DFT results

Compound  Symmetry  Case  Functional  Remark  Result  observed
CuAgTa2O6  R32  -  GW (G0W0 from PBE)  -  theoretical smallest valence-to-conduction band gap at the same k-point 1.523 eV  -
InBP2  P-4m2  -  GGA-PBE  -  stiffness matrix element C33 191.4 GPa; stiffness matrix element C44 66.83 GPa  -
trigonal Te  P3121  -  PET-OMat-S (machine-learned potential)  doubtful: it relaxed to a cell whose proportions differ from the given one's by over 8%; without LO-TO splitting  maximum zone-center phonon frequency (no LO-TO splitting) 133 cm^-1  highest zone-centre phonon = 141 cm⁻¹ (Raman at room temperature)
Ti4AlC2Sb  P-6m2  -  PET-MAD-S 1.6 (machine-learned potential)  -  lowest zone-centre optic mode frequency (negative when imaginary) 88.33 cm^-1  -
WMoS4  P-3m1  -  PBE+D3(BJ)  -  cell volume per atom 17.3 A^3/atom  -
W2Mn3Si  P6_3/mmc  ferromagnetic order  r²SCAN  -  density of states within about 0.4 eV of the Fermi energy 0.700 states/eV per atom; spin polarization ratio near the Fermi energy 48.00 %; largest local spin magnetic moment μ_spin 1.751 Bohr magnetons  -
ordered Hg0.25Zn0.75Se  P3m1  -  GGA-PBE  -  effective mass of electrons 0.06 m_e  -
ordered ZrGe0.5Si0.5O4  I-4  uniaxial strain ε = -1.6% along [100]  GGA-PBE  -  elastic strain energy 2.400 meV atom⁻¹; applied uniaxial stress (σ > 0 for tension) -4.399 GPa  -
Heusler MnRh2Sn  -  -  PET-OMat-S (machine-learned potential)  -  cell volume per atom 15.6 A^3/atom  volume = 15.27 Å³/atom (diffraction)
RbIn2FeF10  Pmma  -  r²SCAN  -  largest local spin magnetic moment μ_spin 4.290 Bohr magnetons  -
TiTa5Ru6  P2/m  at 6 GPa  GGA-PBEsol  -  density of states within about 0.4 eV of the Fermi energy 0.590 states/eV per atom  -
PbZrO3  Amm2  (010) in-plane biaxial strain of +1.6%  r²SCAN  -  lattice parameter a 4.204 Å; b 5.825 Å; lattice parameter c 6.119 Å; density 7.679 g/cm^3; mean nearest-neighbour distance 2.107 Å; shortest Zr–neighbor distance in the first coordination shell 2.019 Å  PbZrO3 (Amm2): a = 4.134, b = 5.89, c = 5.897 Å (diffraction, on the paper's own axes); unstrained PbZrO3 (Pbam): density = 8.3 g/cm³
MnFe3  P4/mmm  -  GGA-PBEsol  -  lattice parameter a 2.767 Å; lattice parameter c 5.613 Å; density 8.597 g/cm^3; mean nearest-neighbour distance 2.405 Å  -
Hf2CN  Cm  -  optB88-vdW  -  theoretical band gap 0.00 eV  -
Mn5Co4Pd  P4/m  -  MACE-MPA-0 (machine-learned potential)  -  compression modulus 169 GPa  -
BaAl2HfO6  P4/mmm  -  HSE06@PBE  -  theoretical smallest valence-to-conduction band gap at the same k-point 4.383 eV  -
PdAg2ZnAl4  Amm2  +1.6% (010) biaxial strain, out-of-plane dimension fixed  GGA-PBEsol  doubtful  elastic strain energy 5.923 meV atom⁻¹  -
BPO4  P3_121  under 15 GPa  GGA-PBEsol  -  cell volume per atom 8.5 A^3/atom  BPO4 (P3121) at ambient pressure: volume = 9.48 Å³/atom (diffraction)
Mg2HfSiO6  R3  -  SevenNet-0 (machine-learned potential)  -  stiffness matrix element C44 69.36 GPa  -
ordered Cd0.5Zn0.5S  Cm  shear strain of +5.4% between the [100] and [010] directions  PBE0@PBE  -  theoretical band gap 3.20 eV  -
zinc-blende SiGe  F-43m  +2% uniaxial strain along [111], other dimensions held  optB86b-vdW  -  reciprocal of the direction-averaged inverse hole effective mass 0.133 m_e; elastic strain energy 4.354 meV atom⁻¹; applied uniaxial stress (σ > 0 for tension) 3.267 GPa  -
Be  P63/mmc  -  PET-MAD-S 1.6 (machine-learned potential)  without LO-TO splitting  maximum zone-center phonon frequency (no LO-TO splitting) 659 cm^-1  -
HfNiGe2Si2  C2  -  GGA-PBEsol  -  theoretical band gap 0.00 eV  -
Tl3Br2I  P-6m2  uniaxial strain ε = -0.5% along [0001]  GGA-PBEsol  -  cell volume per atom 36.6 A^3/atom  -
V3S4Se2  P-3m1  -  LDA (VWN)  doubtful  net magnetization 0.00 Bohr magnetons per atom  -
Ti2CN  P4/mmm  (001) in-plane biaxial strain of +2%  GGA-PBEsol  -  lattice parameter a 3.063 Å; lattice parameter c 4.218 Å; density 5.111 g/cm^3; mean nearest-neighbour distance 2.109 Å; shortest N–neighbor distance in the first coordination shell 2.109 Å; maximum first-shell N–neighbour separation r_max 2.166 Å  -
Sc5Al2N7  R-3m  uniaxial strain ε = +1.5% along [11-20]  GGA-PBE  -  cell volume per atom 10.7 A^3/atom  -
ordered In0.25Ga0.75Te  P3m1  -  HSE  -  theoretical smallest valence-to-conduction band gap at the same k-point 0.906 eV  -
RbAgF3  Pm-3m  optimized from Pm-3m input geometry  r²SCAN  -  cell volume per atom 16.5 A^3/atom  RbAgF3 (I4/mcm): volume = 16.94 Å³/atom (diffraction)
DyCeFe2Si2  P4mm  (001) in-plane biaxial strain of +0.5%  PET-OMat-S (machine-learned potential)  -  cell volume per atom 17.9 A^3/atom  -
BaPt5  P6/mmm  -  AM05  -  density of states within about 0.2 eV of the Fermi energy 0.625 states/eV per atom  -
PtPd2NiSi4  Pm  (001) in-plane biaxial strain of +0.75%  GGA-PBE  -  lattice parameter a 5.560 Å; b 3.529 Å; lattice parameter c 5.936 Å; density 8.253 g/cm^3; mean nearest-neighbour distance 2.397 Å; shortest Ni–neighbor distance in the first coordination shell 2.362 Å  -